Computed values

With PET-OMAD-S (machine-learned potential), we obtain for zinc-blende ZnS (F-43m) a shear modulus (VRH average) of 33.31 GPa, a Hill-averaged Young's modulus of 87.15 GPa, an elastic stiffness c11 of 102.4 GPa, an elastic stiffness c12 of 62.40 GPa, an elastic stiffness c44 of 46.89 GPa and a highest Gamma-point phonon wavenumber of the calculated cell of 320.4 cm^-1. In experiments on it, the shear modulus is 31.5 GPa (cubic), the Young's modulus is 75 GPa (zincblende), the C11 is 104.6 GPa (zincblende, 300 K), the C12 is 65.3 GPa (zincblende, 300 K) and the C44 is 44.6 GPa (sphalerite, single crystal, 298 K).
Calculations on zinc-blende GaSb (F4̄3m, No. 216) with PET-OMAD-S (machine-learned potential) yield a shear modulus (VRH average) of 26.07 GPa, a Hill-averaged Young's modulus of 66.22 GPa, an elastic stiffness c11 of 70.71 GPa, an elastic stiffness c12 of 36.60 GPa, an elastic stiffness c44 of 34.65 GPa and a Poisson's ratio (Voigt–Reuss–Hill average) of 0.270. Measurements on it find a shear modulus of 35.4 GPa (zincblende, isotropic polycrystal average), a Young's modulus of 85 GPa (polycrystal, 298 K), a C11 of 88.34 GPa (single crystal, 300 K), a C12 of 40.23 GPa (single crystal, 300 K), a C44 of 43.24 GPa (single crystal, 293 K, ultrasonic) and a Poisson's ratio of 0.31 (zincblende).
With PET-OMAD-S (machine-learned potential), we obtain for Al (Fm3̄m, No. 225) (at 12 GPa) a shear modulus (VRH average) of 59.16 GPa, a Hill-averaged Young's modulus of 153.1 GPa, an elastic stiffness c11 of 187.0 GPa, an elastic stiffness c12 of 92.55 GPa, an elastic stiffness c44 of 68.79 GPa and a Poisson's ratio (Voigt–Reuss–Hill average) of 0.294. In experiments on Al (Fm-3m) at ambient pressure, the Young's modulus is 70.3 GPa (99% purity) and the C12 is 61 GPa (single crystal, 300 K). In experiments on Al (cubic, Fm-3m) at ambient pressure, the C44 is 28.4 GPa (single crystal). In experiments on Al (face-centered cubic, Fm-3m) at ambient pressure, the Poisson's ratio is 0.34. In experiments on Al (fcc, Fm-3m) at ambient pressure, the shear modulus is 26 GPa and the C11 is 108.2 GPa (single crystal, 298 K).
With PET-OMat-S+D3(BJ) (machine-learned potential), we obtain for Al4As3P (P-43m) a shear modulus (VRH average) of 41.00 GPa, a Hill-averaged Young's modulus of 104.3 GPa, a highest Gamma-point phonon wavenumber of the calculated cell of 403.6 cm^-1, a formation energy referenced to the F4̄3m phases of AlP and AlAs of 4.307 meV/atom, a Poisson's ratio (Voigt–Reuss–Hill average) of 0.272 and a theoretical Vickers hardness (Hv, empirical model) of 6.191 GPa.
With DFT (PBEsol), we obtain for ordered RuGe₀.₂₅Si₀.₇₅ (R3, No. 146) a shear modulus (VRH average) of 103.8 GPa, a Hill-averaged Young's modulus of 269.3 GPa, an elastic stiffness c11 of 379.1 GPa, an elastic stiffness c12 of 154.4 GPa and an elastic stiffness c13 of 131.4 GPa.
Calculations on ordered K₀.₇₅Na₀.₂₅I (Pm3̄m, No. 221) with PET-OMAD-S (machine-learned potential) yield a shear modulus (VRH average) of 6.10 GPa, a Hill-averaged Young's modulus of 15.86 GPa, a highest Gamma-point phonon wavenumber of the calculated cell of 115.4 cm^-1, a formation energy referenced to the Fm3̄m phases of NaI and KI of 18.29 meV/atom, a Poisson's ratio (Voigt–Reuss–Hill average) of 0.300 and a polycrystalline P-wave velocity of 2.542 km/s.
Calculations on CaGaSnH (P3m1, No. 156) with DFT (PBEsol) yield a shear modulus (VRH average) of 32.88 GPa, a Hill-averaged Young's modulus of 79.96 GPa, an elastic stiffness c11 of 118.7 GPa, an elastic stiffness c12 of 36.36 GPa and an elastic stiffness c13 of 20.84 GPa.
With PET-OMAD-S (machine-learned potential), we obtain for BNO₄ (I4̄, No. 82) a shear modulus (VRH average) of 106.0 GPa, a Hill-averaged Young's modulus of 246.8 GPa, an elastic stiffness c11 of 264.3 GPa, an elastic stiffness c12 of -6.61 GPa, an elastic stiffness c13 of 90.30 GPa and an elastic stiffness c33 of 242.2 GPa.
Calculations on B1 CsI with DFT-LDA yield a shear modulus (VRH average) of 5.16 GPa, a Hill-averaged Young's modulus of 13.73 GPa, an elastic stiffness c11 of 34.68 GPa, an elastic stiffness c12 of 2.85 GPa and an elastic stiffness c44 of 1.84 GPa. Measurements on CsI (CsCl type, Pm-3m) find a shear modulus of 7.24 GPa (298 K, Hill average of measured single-crystal constants, ultrasonic pulse). Measurements on CsI (Pm-3m) find a Young's modulus of 18 GPa.
Calculations on ordered In₀.₅Ga₀.₅N (P3m1, No. 156) with DFT (PBEsol) yield a shear modulus (VRH average) of 71.31 GPa, a Hill-averaged Young's modulus of 185.6 GPa, an elastic stiffness c11 of 251.3 GPa, an elastic stiffness c12 of 108.4 GPa and an elastic stiffness c13 of 94.03 GPa.
With DFT (PBEsol), we obtain for gray tin (Sn) a shear modulus (VRH average) of 21.37 GPa, a Hill-averaged Young's modulus of 54.67 GPa, an elastic stiffness c11 of 61.56 GPa, an elastic stiffness c12 of 31.17 GPa, an elastic stiffness c44 of 26.85 GPa and a Poisson's ratio (Voigt–Reuss–Hill average) of 0.279. Measurements on Sn (Fd-3m) find a C11 of 69 GPa (inelastic neutron scattering), a C12 of 33 GPa (inelastic neutron scattering data) and a C44 of 36.2 GPa (semiconducting form). Measurements on Sn (I41/amd) find a Young's modulus of 50 GPa (293 K, annealed) and a Poisson's ratio of 0.33 (293 K, annealed). Measurements on Sn (tetragonal, I41/amd) find a shear modulus of 18.4 GPa.
With PET-MAD-S 1.6 (machine-learned potential), we obtain for MgGeN₂ (R3m, No. 160) a shear modulus (VRH average) of 81.10 GPa, a Hill-averaged Young's modulus of 202.9 GPa, an elastic stiffness c11 of 272.7 GPa, an elastic stiffness c12 of 83.90 GPa, an elastic stiffness c13 of 47.69 GPa and an elastic stiffness c33 of 316.7 GPa.